Computed values

r2SCAN run on Cu₂AlBO₄ [No. 82] finished: ΔEf = -1.86 eV per atom
r2SCAN run on NaCaRh₄Ge₄ [No. 123] finished: ΔEf = -0.70 eV per atom
r2SCAN run on orthorhombic SrCeO₃, NSP calculation finished: ΔEf = -3.43 eV per atom; vs experimental value: SrCeO3 (Pnma): formation enthalpy -1687 kJ/mol (298.15 K, solution calorimetry in HCl + KI)
r2SCAN+rVV10 run on Mg₂ZnAs₂ [No. 156] finished: ΔEf = -0.60 eV per atom
r2SCAN run on Fe₂Zn₅ [No. 12] finished: ΔEf = -0.01 eV per atom
HSE06 run on Ca₂BiScO₆ [No. 14] finished: ΔEf = -2.49 eV per atom
r2SCAN run on ordered Hf₀.₅Zr₁.₅C [No. 164], NSP calculation finished: ΔEf = -0.70 eV per atom
r2SCAN run on orthorhombic ZnGeN2 [Pna21] finished: ΔEf = -0.32 eV per atom